Simulation summary

GGA-PBE gives the neutral point defect N(i) in cubic Nb3Sn (Sn-rich environment, 32 atoms per supercell) an E_form of -0.93 eV.

GGA-PBEsol predicts that a (110) slab of gallium phosphide GaP (approximately 10 Å thick, with As on the outermost P sites) has a VBM depth below vacuum of 5.01 eV.

GGA-PBEsol predicts that Hf4Si3GeO16 in P-43m (remark: doubtful: it includes the strain energy of another functional's geometry) has a ΔE_mix vs. F-43m HfSiO4 and F-43m HfGeO4 of 2.036 meV/atom.

r²SCAN predicts that the point defect Ni(Cr) in copper aluminum chromium sulfide CuAlCr4S8 in I-4m2 (1 of 8 replaced) has a net spin magnetisation per cell of 22 μ_B and a maximum local spin moment of 2.774 μ_B.

PBE+D3 predicts that the neutral point defect V(Li) (10-fold site) in lithium zinc silicide Li2ZnSi3 in Cm (24-atom supercell, referenced to the pure elements) (remark: doubtful: it includes the strain energy of another functional's geometry) has an E_form of 1.02 eV.

PBE0@PBE gives a sheet of PbF4 in I4/mmm (2 layers) (remark: doubtful: the k-points may have missed a band edge, or a crossing of bands) a calculated band gap of 5.28 eV.

GGA-PBEsol predicts that the cobalt ruthenium silicide Co3RuSi8 in Pm-3m has a D(E) averaged from about 0.4 eV below to about 0.4 eV above E_F of 0.409 states/eV per atom.

LDA gives a 2D sheet of Cr2Si2TeS5 (remark: not the ground state; doubtful: it includes the strain energy of another functional's geometry) an E_mix (reference: CrSiTe3 and CrSiS3 sheets of the same type) of 16.16 meV/atom.

AM05 predicts that the neutral point defect Nb(Al) (site 1 of 6) in TiTa2NbAl12 intermetallic in Pmmm (32-atom supercell, referenced to the pure elements) (remark: doubtful: it includes the strain energy of another functional's geometry) has an E_form of 0.71 eV.

Experiment gives bulk Ga2PAs (alloy, F-43m) a band gap of 2.0 eV (300 K). PBE+D4 gives the (11-20) surface of Ga2PAs in P3m1 (7.8 Å film) a calculated band gap of 1.57 eV.

MACE-MPA-0 (machine-learned potential) gives a BiSbSe3(1 0 0) slab in Pnma (17.4 Å thick) a surface energy γ of 0.05 J m-2.

MACE-MPA-0 (machine-learned potential) predicts that BaPbTiSnO6 in Imm2 has a modulus of rigidity (Hill average) of 34.22 GPa, a modulus of elasticity (Hill average) of 86.54 GPa, a Γ-point frequency of the computational cell's topmost phonon branch of 750.7 cm-1, a Poisson's ratio (Hill) of 0.264, a polycrystalline P-wave velocity of 4.012 km/s and a v_t (polycrystal) of 2.270 km/s.

MACE-MPA-0+D3(BJ) (machine-learned potential) predicts that the neutral point defect Pt(Ti) in half-Heusler TiPtSn (24-atom supercell, referenced to the pure elements) has an E_form of 2.24 eV.

rev-vdW-DF2 predicts that the neutral point defect V(Ge) (site 10 of 15) in Ge15Si in P3m1 (supercell size: 48 atoms) (remark: doubtful) has a net spin magnetisation per cell of 0.434 μ_B and a maximum local spin moment of 0.043 μ_B.

r²SCAN predicts that a SiC(1 0 0) slab in C2/m (19.9 Å thick) has a mean nearest-neighbour distance of 1.739 Å, a vertical distance between the film's topmost and bottommost nuclei of 18.35 Å and a minimum interatomic distance of 1.546 Å.

GGA-PBE gives a (10-10)-oriented surface of cobalt nickel silicide CoNi2Si6 in P-3m1 (13.2 Å thick) a surface energy γ of 1.51 J m-2.

PBE+D4 predicts that the neutral point defect V(Cl) (site 1 of 3) in Na6Cl5Br in C2/m (36-atom supercell, referenced to the pure elements) (remark: doubtful: it includes the strain energy of another functional's geometry) has an E_form of 4.81 eV.

As measured, Si (Fd-3m) has a vacancy formation energy of 3.6 eV (EPR). GGA-PBE predicts that the neutral point defect V(Si) in Si in P-3m1 (36-atom supercell, referenced to the pure elements) has an E_form of 3.26 eV.

GGA-PBEsol gives an In5P2AsSb2(11-20) slab in R3m (8.7 Å thick) a surface energy γ of 0.45 J m-2.

GGA-PBE gives a SnGeSeTe(11-20) slab in R3m (6.3 Å thick) a surface energy γ of 0.31 J m-2.

GGA-PBE predicts that the neutral point defect Zr(Hf) (next to 3 C and 3 N) in Hf2ZrC2N in P3m1 (24-atom supercell at +2.4% (0001) epitaxial strain) has a D(E) averaged from about 0.4 eV below to about 0.4 eV above E_F of 0.182 states/eV per atom.

PET-OMat-S (machine-learned potential) predicts that a (11-20)-oriented surface of gallium aluminum nitride GaAlN2 in P3m1 (7.9 Å thick) has a surface energy γ of 1.96 J m-2.

GGA-PBE predicts that a (1 1 0)-oriented surface of potassium indium sulfide KInS2 in I-42d (10.1 Å thick) has a VBM depth below vacuum of 5.29 eV.

WC gives HfTi3S2O6 in C2/m (remark: doubtful: the gap is so narrow that the bands may be crossed or inverted) a calculated band gap of 0.13 eV.